First-principles data

InGe2SbO8 [C2/c] / HSE06 / theoretical band gap 3.5 eV
BaRhPb [P4/nmm] / PBE / theoretical band gap 0.0 eV
Zn2TaN3 [P-3m1] / HSE06+D3 / theoretical band gap 0.7 eV [expt.: Zn2TaN3 (alloy, P63mc): band gap 2.4 eV (film, UV-Vis absorption)]
WO3 [Fd-3m] / HSE06 / theoretical band gap 3.9 eV [expt.: WO3 (P21/c): band gap 2.7 eV (indirect)]
spinel Y2CdSe4 / HSE06 / theoretical band gap 1.5 eV
ScRh3V4O16 [C2/m] / LDA / theoretical band gap 0.8 eV
BeB2O4 [R-3] / HSE06 / theoretical band gap 9.6 eV
YGaF6 [R-3] / HSE06 / theoretical band gap 9.3 eV
Mo3S6I2 [P-62m] / DD-r2SCANH with spin-orbit coupling / theoretical band gap 1.8 eV
CIPS (CuInP2S6) [Cc] / r2SCAN / theoretical band gap 1.3 eV
Ho3RuPt2 [P4/mmm] / r2SCAN (remark: 4f levels left out) / theoretical band gap 0.0 eV
BaRhIn3 [Pm-3m] / r2SCAN / theoretical band gap 0.0 eV
KHTe [R3m] / HSE06 / theoretical band gap 3.5 eV
LaYNi3 [Aem2] / r2SCAN / theoretical band gap 0.0 eV
beta-Sn / r2SCAN / theoretical band gap 0.0 eV [expt.: band gap 0 eV (a metal, no gap)]
AcPtSn [P63/mmc] / r2SCAN+rVV10 / theoretical band gap 0.0 eV
GaP / HSE06 / theoretical band gap 2.3 eV [expt.: band gap 2.3 eV (zincblende, 300 K)]
Na4V2O7 [C2/c] / HSE06 / theoretical band gap 5.2 eV
KCuTe [P63/mmc] / DD-r2SCANH with spin-orbit coupling / theoretical band gap 1.9 eV
LaMgIrSn2 [P4/nmm] / r2SCAN / theoretical band gap 0.0 eV
BaMg2Sb2 [Pnma] / HSE06 / theoretical band gap 1.3 eV
brannerite-type ZnV2O6 [C2/m] / HSE06 / theoretical band gap 3.7 eV [expt.: band gap 2.09 eV (powder, diffuse reflectance)]
TaS2I2 [P-1] / HSE06 / theoretical band gap 2.2 eV
ScF3 [Pnma] / DD-r2SCANH / theoretical band gap 11.0 eV